crystal & space group & system & theory & remark & result & measured \\
\hline
BeCd₃S₂Te₂ & R3m, rhombohedral & - & HSE06 & - & calculated largest gap near EF 0.999 eV; calculated HOMO-LUMO gap 0.999 eV & - \\
InGa3Se3S & R3m & neutral Ga-on-Se antisite (site 1 of 3), 32-atom cell & TPSSh & - & calculated largest gap near EF 0.204 eV; calculated HOMO-LUMO gap 0.000 eV & - \\
magnesium cadmium mercury telluride Mg₃Cd₂HgTe₆ & P3m1, trigonal & neutral Cd_Hg center, 48-atom cell & PBEsol & - & calculated largest gap near EF 0.733 eV; calculated HOMO-LUMO gap 0.733 eV & - \\
LaB3O6 & C2/c & Al substituting for B (3-fold site), 1 in 12 & HSE06 & - & calculated largest gap near EF 7.253 eV; calculated HOMO-LUMO gap 7.253 eV & - \\
chromium thiophosphate & C2/m, monoclinic & - & DD-RSH-CAM & - & calculated largest gap near EF 2.422 eV; calculated HOMO-LUMO gap 2.422 eV; largest atomic spin magnetic moment 3.016 Bohr magnetons & optical gap = 1.4 eV (optical absorption edge), ordered moment = 2.8 μB (for Cr, give or take 0.1, at 3 K, by neutron diffraction, on a powder) \\
In₂AlAsSb₂ & Pm, monoclinic & neutral V_Al center (next to 2 As and 2 Sb), 24-atom cell & HSE06 & - & calculated largest gap near EF 0.341 eV; calculated HOMO-LUMO gap 0.000 eV & - \\
cadmium tin zinc oxide CdSnZn₂O₄ & Pm, monoclinic & - & LDA & - & calculated largest gap near EF 0.596 eV; calculated HOMO-LUMO gap 0.596 eV & - \\
germanium disulfide & P4₂/nmc, tetragonal & Li_Ge center, 1 in 8 & HSE06+D3(BJ) & - & calculated largest gap near EF 1.655 eV; calculated HOMO-LUMO gap 0.000 eV & undoped GeS2 (amorphous): optical gap = 3.15 eV \\
pyrite-type SiN₂ & - & Nb_Si center, 1 in 16 & MS-PBEl & doubtful & calculated largest gap near EF 1.833 eV & - \\
silver nitrate & R3̄c, rhombohedral & neutral V_N center, 30-atom cell & LDA & doubtful & calculated largest gap near EF 0.733 eV & - \\
cadmium mercury zinc telluride Cd₃HgZn₂Te₆ & P1, triclinic & neutral V_Te center (site 2 of 6), 36-atom cell & HSE06 & - & calculated largest gap near EF 1.627 eV; calculated HOMO-LUMO gap 1.627 eV & - \\
SnSi5Ge6 & P2 & - & LDA & - & calculated largest gap near EF 0.435 eV; calculated HOMO-LUMO gap 0.435 eV & - \\
InGa₃P₃As & Amm2, orthorhombic & - & revPBE0 & - & calculated largest gap near EF 2.459 eV; calculated HOMO-LUMO gap 2.459 eV & - \\
cesium copper gold bromide Cs₂CuAuBr₆ & I4/mmm, tetragonal & Ba_Cs center, 1 in 8 & HSE06 & - & calculated largest gap near EF 1.998 eV; calculated HOMO-LUMO gap 0.000 eV & - \\
Hf₂Sn₂S₃Se₅ & P3m1, trigonal & - & CAM-B3LYP & - & calculated largest gap near EF 3.603 eV; calculated HOMO-LUMO gap 3.603 eV & - \\
sodium aurate & Cmcm, orthorhombic & - & HSE06 & - & calculated largest gap near EF 2.783 eV; calculated HOMO-LUMO gap 2.783 eV & - \\
scandium gallium aluminum nitride ScGa₂Al₃N₆ & P3m1, trigonal & - & r2SCAN & - & calculated largest gap near EF 3.160 eV; calculated HOMO-LUMO gap 3.160 eV & - \\
Sn3GeS4Se4 & P2/m & Cl substituting for S (next to 3 Sn), 1 in 8 & HSE06+D3(BJ) & - & calculated largest gap near EF 0.966 eV; calculated HOMO-LUMO gap 0.000 eV & - \\
alpha-cristobalite silica & P4₁2₁2, tetragonal & Au_Si center, 25% Au & TASK & doubtful & calculated largest gap near EF 3.783 eV & undoped SiO2 (hexagonal, P3121): band gap = 8.9 eV (direct) \\
chalcopyrite copper aluminum diselenide & - & Sb_Al center, 1 in 8 & GW (G0W0 from r²SCAN) & - & calculated largest gap near EF 1.387 eV; calculated HOMO-LUMO gap 1.387 eV & undoped CuAlSe2 (I-42d): band gap = 2.65 eV \\
tin sesquioxide & C2/m, monoclinic & neutral V_Sn center (3-fold site), 30-atom cell & rVV10 & - & calculated largest gap near EF 0.915 eV; calculated HOMO-LUMO gap 0.000 eV & - \\
CdAt₃ & C2, monoclinic & - & HSE06 & - & calculated largest gap near EF 2.328 eV; calculated HOMO-LUMO gap 2.328 eV & - \\
MgZnSi₂P₄ & I4̄, tetragonal & - & LC-ωPBE & - & calculated largest gap near EF 6.374 eV; calculated HOMO-LUMO gap 6.374 eV & - \\
barium bismuthate & R3, rhombohedral & neutral V_O center (site 2 of 2), 30-atom cell & HSE12s & - & calculated largest gap near EF 2.575 eV; calculated HOMO-LUMO gap 2.575 eV & - \\
Cd3Zn4Te7 & P1 & - & rev-vdW-DF2 & - & calculated largest gap near EF 0.755 eV; calculated HOMO-LUMO gap 0.755 eV & - \\
indium aluminum arsenide In₅AlAs₆ & C2, monoclinic & Ga_Al center, 1 in 4 & r2SCAN & - & calculated largest gap near EF 0.386 eV; calculated HOMO-LUMO gap 0.386 eV & - \\
CuSiO3 & Pmma & - & HLE16 & not the ground state & calculated largest gap near EF 3.582 eV; calculated HOMO-LUMO gap 0.490 eV & CuSiO3 (dehydrated dioptase, R-3): band gap = 3.52 eV (powder, 300 K, UV-VIS reflectance) \\
zircon gadolinium vanadate & - & - & HSE06 & - & calculated largest gap near EF 4.438 eV; calculated HOMO-LUMO gap 4.438 eV; largest atomic spin magnetic moment 6.843 Bohr magnetons & - \\
chalcopyrite silver indium telluride & - & Pt_Ag center, 1 in 8 & HSE06 & - & calculated largest gap near EF 0.423 eV; calculated HOMO-LUMO gap 0.000 eV & undoped AgInTe2 (I-42d): band gap = 0.99 eV (300 K, indirect, absorption) \\
magnesium cadmium zinc selenide Mg₃CdZn₂Se₆ & Cm, monoclinic & - & PBEsol0 & - & calculated largest gap near EF 3.204 eV; calculated HOMO-LUMO gap 3.204 eV & - \\
sodium manganese trichloride & R3̄, rhombohedral & neutral V_Mn center, 30-atom cell & DSH & doubtful & calculated largest gap near EF 3.832 eV & - \\
chalcopyrite cadmium germanium phosphide & - & Sn_Ge center, 1 in 8 & DD-RSH-CAM & - & calculated largest gap near EF 1.442 eV; calculated HOMO-LUMO gap 1.442 eV & undoped CdGeP2 (I-42d): band gap = 1.8 eV \\